crystal; space group; system; expt.; functional; result
C6H8N2O2; #14; at 4 GPa; -; optB86b-vdW; calculated band gap 1.97 eV
zircon-type YbAsO4; -; +1.5% uniaxial strain along [001]; unstrained YbAsO4 (I41/amd): volume = 12.64 Å³/atom (293 K, diffraction); hybrid DFT (HSE06); V/N 12.6 Å^3/atom
C6H12N2PdS4; P-1; -1% biaxial strain in the (100) plane; -; rVV10; V/N 11.0 Å^3/atom
MgZn3O4; #26; +4.5% shear strain between [010] and [001]; -; r²SCAN+D4; electron effective mass m* 0.25 mₑ